Calculated properties

Q: What does DFT-HSE06 give for Rh5CuAl4 (space group P4/mmm)?
A: The N(E) within ~0.2 eV of EF is 0.195 states/eV per atom.

Task: estimate the rVV10 result for PbAt2 (space group Cmc2_1).
Answer: Voigt–Reuss–Hill shear modulus 7.12 GPa, E_VRH 18.78 GPa and Poisson's ratio from the Hill-averaged bulk and shear moduli 0.319

Task: estimate the DFT-PBEsol result for a neutral V vacancy in VSnS4 (space group P21/c) (24-atom cell, from the pure elements).
Answer: E_form 2.93 eV

Q: What does DFT-r2SCAN give for Cu2GeS3 (space group Imm2)?
A: The formation enthalpy is -0.43 eV/atom.
In experiments on Cu2GeS3 (Cc), the formation enthalpy is -213.7 kJ/mol (298 K, EMF with Cu4RbCl3I2 solid electrolyte).

Task: estimate the DFT (LDA) result for a neutral hafnium vacancy (4-fold site) in Hf3ZrS5Te3 (space group Pm) (24-atom supercell, referenced to the pure elements) (remark: doubtful: it includes the strain energy of another functional's geometry).
Answer: E_form 5.31 eV

Q: What does DFT-PBEsol give for a neutral titanium vacancy in a sheet of SnTiO3 (30 atoms per supercell) (remark: doubtful)?
A: The electron work function is 5.25 eV.

Task: estimate the rVV10 result for NbSnS2Se2 (space group P-3m1).
Answer: N(E) within ~0.4 eV of EF 0.354 states/eV per atom

Q: What does r²SCAN+D3(BJ) give for InGa3S4 (space group Cm)?
A: The incompressibility is 38 GPa.